DFT results

Q: What does evGW@r²SCAN give for K$_2$SnCl$_2$I$_4$ in C2/m, monoclinic?
A: The calculated lowest direct bandgap is 3.146 eV.

Q: What does r2SCAN give for scandium tantalate in Cmc2$_1$, orthorhombic?
A: The calculated lowest direct bandgap is 4.157 eV.

Q: What does CAM-B3LYP give for In$_2$Ga$_2$PAs$_3$ in P3m1, trigonal (uniaxially strained by +2.4% along [0001])?
A: The calculated lowest direct bandgap is 2.543 eV, the energy difference ΔE with respect to the unstrained lattice is 6.364 meV/atom and the uniaxial stress (+ tensile, − compressive) is 3.405 GPa.

Q: What does HSE06 give for K$_3$LuBr$_6$ in C2/m, monoclinic (cell parameters taken from K$_3$LaBr$_6$)?
A: The calculated lowest direct bandgap is 5.411 eV.

Experimentally, La2Se3 (I-43d) has a band gap of 2.3 eV.
Task: estimate the DD-RSH-CAM result for lanthanum(III) selenide in R$\bar{3}$c, rhombohedral.
Answer: calculated lowest direct bandgap 3.603 eV

Q: What does HSE06 give for K$_2$RbBiF$_6$ in R3, rhombohedral ((11$\bar{2}$0) biaxial strain, ε = +3%)?
A: The calculated lowest direct bandgap is 6.274 eV.

Task: estimate the HSE06 result for RbPSe$_3$ in Immm, orthorhombic (cell parameters taken from RbPS$_3$).
Answer: calculated lowest direct bandgap 1.240 eV

Task: estimate the B3PW91 result for CdSiPBi in I2$_1$2$_1$2$_1$, orthorhombic (remark: doubtful: the run may have ended in a false, metastable or unconverged electronic or spin state).
Answer: calculated lowest direct bandgap 0.146 eV

Q: What does r²SCANh give for TeP$_2$O$_6$F$_2$ in P$\bar{3}$, trigonal?
A: The calculated lowest direct bandgap is 5.029 eV.

Task: estimate the DD-r²SCANH result for Zn$_3$Ga$_2$Se$_6$ in R3, rhombohedral (uniaxially strained by -1% along [0001]).
Answer: calculated lowest direct bandgap 2.618 eV

Q: What does HSE06 give for potassium metagallate in Pna2$_1$, orthorhombic (cell parameters taken from KAlO$_2$)?
A: The calculated lowest direct bandgap is 5.196 eV.

Task: estimate the r2SCAN result for MgZnSi$_2$P$_4$ in I$\bar{4}$, tetragonal.
Answer: calculated lowest direct bandgap 1.600 eV

Task: estimate the optPBE-vdW result for lead(IV) sulfide in Fd$\bar{3}$m, cubic.
Answer: calculated lowest direct bandgap 0.261 eV

Q: What does HSE06+D3(BJ) give for HfSeTe in P3m1, trigonal ((0001) biaxial strain, ε = +1%)?
A: The calculated lowest direct bandgap is 1.285 eV, the energy difference ΔE with respect to the unstrained lattice is 1.520 meV/atom and the direction-averaged in-plane stress σ$_{ip}$ (positive for tension) is 1.092 GPa.

Task: estimate the HSE06 result for InBP$_2$ in Pmc2$_1$, orthorhombic (cell parameters taken from GaBP$_2$).
Answer: calculated lowest direct bandgap 0.517 eV

Q: What does HSE06 give for Ca3InAsO3 in P63/mmc?
A: The calculated lowest direct bandgap is 0.817 eV.

Task: estimate the evGW0@r²SCAN result for Al$_5$PAsSb$_3$ in Imm2, orthorhombic.
Answer: calculated lowest direct bandgap 1.746 eV

Task: estimate the GW (G₀W₀@PBEsol) result for In3GaAl2P6 in P-4m2.
Answer: calculated lowest direct bandgap 2.100 eV

Task: estimate the PBEsol+D3(BJ) result for CsKAuP in P2$_1$/m, monoclinic.
Answer: calculated lowest direct bandgap 0.813 eV

Task: estimate the LAK result for B$_3$N$_2$P in C222, orthorhombic (at 1.5 GPa).
Answer: calculated lowest direct bandgap 2.043 eV

Q: What does r²SCAN+rVV10 give for ZnWS$_4$ in C2/c, monoclinic (remark: doubtful: the gap is so narrow that the bands may be crossed or inverted)?
A: The calculated lowest direct bandgap is 0.136 eV.

Task: estimate the revTPSS result for CdSb$_2$ in Pna2$_1$, orthorhombic.
Answer: calculated lowest direct bandgap 0.732 eV

Task: estimate the LDA result for Al$_7$PAs$_5$Sb in R3m, rhombohedral (cell parameters taken from Ga$_7$PAs$_5$Sb).
Answer: calculated lowest direct bandgap 0.690 eV

As measured, CdGa2O4 (Fd-3m) has a band gap of 3.5 eV (powder, diffuse reflectance).
Q: What does TASK give for cadmium gallate in P$\bar{4}$2m, tetragonal?
A: The calculated lowest direct bandgap is 3.141 eV.

Q: What does rVV10 give for ZnN$_6$ in P2$_1$/c, monoclinic (+1.5% (100) biaxial strain, out-of-plane dimension fixed)?
A: The calculated lowest direct bandgap is 3.655 eV.

Task: estimate the HSE06 result for InGa$_3$Al$_4$Sb$_8$ in R3m, rhombohedral.
Answer: calculated lowest direct bandgap 0.836 eV

Q: What does GW (G₀W₀@PBE) give for Ga3P2As in P3m1 (-2.25% biaxial strain in the (0001) plane)?
A: The calculated lowest direct bandgap is 1.942 eV.

Task: estimate the DD-RSH-CAM+SOC result for RbZn2BO3Cl2 in R32 (at 6 GPa).
Answer: calculated lowest direct bandgap 7.899 eV

Task: estimate the LDA result for Ag$_2$SiTeO$_6$ in R3, rhombohedral.
Answer: calculated lowest direct bandgap 0.648 eV

Q: What does HSE06 give for ScIn2GaN4 in C2/m?
A: The calculated lowest direct bandgap is 2.374 eV.

Q: What does TASK give for Al2BAs3 in P3m1 (+3% biaxial strain in the (0001) plane)?
A: The calculated lowest direct bandgap is 0.735 eV.

Q: What does HSE06 give for In$_3$Al$_2$AsSb$_4$ in R3m, rhombohedral ((0001) biaxial strain, ε = -1.5%)?
A: The calculated lowest direct bandgap is 0.352 eV.